First-principles data

intermetallic PtAgCu2 in No. 99 by optB86b-vdW => formation energy 0.0 eV/atom
hexagonal lanthanum(III) oxide in No. 164, [1-100], [0001] shear strain component = +5.4% by r²SCAN => softest optical mode frequency at q = 0 (negative if unstable) 101.3 1/cm, average lattice thermal conductivity at 300 K 3.451 W/m-K, κ_ph(300 K) perpendicular to the c axis 3.489 W/m-K, κ_L along the c axis at 300 K 3.375 W/m-K, average lattice thermal conductivity of the isotopically pure crystal at 300 K 3.452 W/m-K
NaInH4 in Cmcm by GGA-PBEsol => hole eff. mass (directional harmonic avg.) 0.872 mₑ, G_H 6.57 GPa, modulus of elasticity (Hill average) 16.99 GPa, Voigt-Reuss-Hill Poisson ratio ν_VRH 0.293, isotropic aggregate V_P 2.881 km/s
TaZr2Te6 (tantalum zirconium telluride) in No. 164 by LDA => volume 27 Å³ per atom
Ba4SbCl5 in No. 71 by r²SCAN => ε_s 9
Hf2GaO (hafnium gallium oxide) in No. 194 by r²SCAN => formation energy -1.4 eV/atom
HoCo3B2 (holmium cobalt boride) in No. 191, uniaxial strain ∥ [11-20]: +1.5% by GGA-PBEsol => total magnetic moment per atom 0.7 μB per atom [experiment: unstrained HoCo3B2 (P6/mmm): saturation moment per atom 1.627 μB (magnetization at 4.2 K up to 7 T)]
RbLaTl2I6 (rubidium lanthanum thallium iodide) in No. 146 by SevenNet-0 (machine-learned potential) => G_H 1.26 GPa, modulus of elasticity (Hill average) 3.59 GPa, elastic constant C11 12.53 GPa, elastic constant C12 10.33 GPa, elastic constant C13 7.36 GPa, elastic constant C33 6.25 GPa
CdZnSnO4 (cadmium zinc tin oxide) in No. 74 by GW (G0W0 from r2SCAN) => calculated VBM–CBM gap 2.0 eV
intermetallic TaNi2Ga in No. 123 by r²SCAN => D(E) averaged from about 0.2 eV below to about 0.2 eV above E_F 0.669 states/eV per atom, mean Fermi velocity ⟨v_F⟩ 4.808 10⁵ m/s, intraband plasma frequency ω_p (isotropic average) 6.212 eV, Drude ħω_p (ab-plane component) 6.685 eV, free-carrier plasma energy in the c direction 5.138 eV, ρ_0λ averaged over transport directions 7.285 10⁻¹⁶ Ω m²
SrMgPtGe2 (strontium magnesium platinum germanide) in No. 119 by GGA-PBEsol (remark: without LO-TO splitting) => highest phonon wavenumber at q = 0 (without LO–TO splitting) 287 1/cm
Zn7Se2Te5 in No. 12 by GGA-PBEsol => D(E) averaged from about 0.4 eV below to about 0.4 eV above E_F 0.225 states/eV per atom
Zn3Ga in I4/mmm by MS2 => D(E) averaged from about 0.2 eV below to about 0.2 eV above E_F 0.293 states/eV per atom, mean Fermi velocity ⟨v_F⟩ 14.21 10⁵ m/s
TaNb2 in Cmcm by PET-MAD-S 1.6 (machine-learned potential) => K_0 114 GPa
K2HOCl in No. 11 by r2SCAN+D3(BJ) (remark: doubtful: it includes the strain energy of another functional's geometry) => formation energy -1.8 eV/atom
BaGa2Te4 (barium gallium telluride) in No. 66 by BEEF-vdW => formation energy -0.8 eV/atom
RbBa2TaO5 in Immm by r²SCAN (remark: without LO-TO splitting) => highest phonon wavenumber at q = 0 (without LO–TO splitting) 682 1/cm
intermetallic La4Mg3Ga in No. 166, at 1 gigapascals by HSE => calculated VBM–CBM gap 0.0 eV
Mg2Pd3As (magnesium palladium arsenide) in No. 166 by rev-vdW-DF2 => formation energy -0.6 eV/atom
Hg2SnPbAs4 (mercury tin lead arsenide) in No. 121, fixed Hg2SnGeAs4 cell by r²SCAN => mean nearest-neighbor separation 2.585 Å, mean distance between the lead site and the 4 closest atoms 2.675 Å
CsTiO6I in P312 by PBEsol+DMFT => calculated VBM–CBM gap 3.3 eV
sodium nitrite in No. 5 by GGA-PBEsol => theoretical density 2.141 g cm⁻³, mean nearest-neighbor separation 1.544 Å, cell length a 6.291 Å, b 4.270 Å, unit-cell parameter c 4.110 Å, conventional unit-cell parameter β 104.2 degrees [experiment: NaNO2 (β, Imm2): density 2.168 g/cm³ (298 K)]
intermetallic ScRhIn5 in No. 123 by r²SCAN => basal-plane ρ_e-ph at 300 K 13.56 uOhm cm, ρ_ph(300 K) along c 20.59 uOhm cm, electron-phonon interaction constant lambda 0.285, electron mean free path at 300 K 11.86 nm
Mo3IrPt2 in P4/mmm by r²SCAN => calculated VBM–CBM gap 0.0 eV